Zn5Se4S (I-4); derived from G0W0@HSE06; widening of HSE06's gap by G0W0 0.57 eV
Sr2CaMoO6 (P21/c); HSE06; calculated least direct gap 3.83 eV; calculated band gap with spin-orbit coupling 3.78 eV [lab value: band gap 2.7 eV (powder, diffuse reflectance)]
TlYS2 (R-3m); G0W0@r2SCAN; least direct gap by G0W0 from r2SCAN 3.89 eV; excess of the least direct gap over the band gap by G0W0 from r2SCAN 1.34 eV
Li2ZnGeS4 (I-42m); r2SCAN; volume 20 Å³ per atom [lab value: Li2ZnGeS4 (Pc): volume 19.84 Å³/atom (296 K, diffraction)]
stannite Cu2ZnGeS4 (I-42m); HSE06; calculated least direct gap 1.64 eV [lab value: band gap 2.25 eV (stannite, 300 K, direct)]
Zr2NbH6 (Immm); r2SCAN; shear modulus 21 GPa; Young's modulus 60 GPa
half-Heusler ScPdSb(100) surface; r2SCAN (remark: may be polar); surface energy 1.3 J/m²
Ti5CuSb3 (P63/mcm), (10-10) surface; r2SCAN; work function 4.3 eV
LaPt6B2 (P6/mmm); r2SCAN; net moment 0.0 μB per atom
La2Ni4Zn5 (Fmmm); r2SCAN; volume 17 Å³ per atom
NiVO4 (C2/c); r2SCAN; volume 11 Å³ per atom
K2Na2Gd4Nb2O13 (C2/c); r2SCAN; energy of formation -3.1 eV per atom
Ca2PdGa3 (Cm); r2SCAN; energy of formation -0.7 eV per atom
Fe8Co2Si (C2/m); r2SCAN; bulk modulus 182 GPa
epsilon-Cu3Sn (Pmmn); r2SCAN; net moment 0.0 μB per atom
Ba4AlSbO8 (Cmmm); diffusion Monte Carlo on cohesion (with LDA's fixed nodes); cohesive energy by diffusion Monte Carlo 5.36 eV per atom
BaGa2GeS6 (P1), (010) surface; r2SCAN; surface energy 0.4 J/m²
Mg3(BO3)(OH)2F (P21/m); the RPA on the volume (on r2SCAN's orbitals); volume by the RPA 8.98 Å³ per atom
KO2 (C2/c); r2SCAN; volume 19 Å³ per atom [lab value: KO2 (I4/mmm): volume 18.16 Å³/atom (diffraction)]
chalcopyrite CuGaSe2 (I-42d); r2SCAN; volume 22 Å³ per atom [lab value: volume 21.76 Å³/atom (293 K, diffraction)]
V3MoO6 (R3); harmonic phonons (r2SCAN+U, with PBEsol+U's Born charges); lowest optical phonon at Γ (negative if imaginary) by r2SCAN+U 205 cm⁻¹; highest phonon at Γ without the LO shift by r2SCAN+U 655 cm⁻¹; lowest phonon among the waves that double the cell (negative if imaginary) by r2SCAN+U 79 cm⁻¹; top of the phonon spectrum by r2SCAN+U 671 cm⁻¹; mean phonon frequency by r2SCAN+U 368 cm⁻¹; ratio of the lowest phonon gap's upper edge to its lower (1 if there is no gap) by r2SCAN+U 1.02
ZnMnTi2O6(10-14) surface (R3); r2SCAN; surface energy 1.0 J/m²
Sr3B2S6 (C2/c); diffusion Monte Carlo on cohesion (with LDA's fixed nodes); cohesive energy by diffusion Monte Carlo 4.80 eV per atom
TiTaC2 (P4/mmm); the RPA on formation and cohesion (on r2SCAN's orbitals); cohesive energy by the RPA 7.61 eV per atom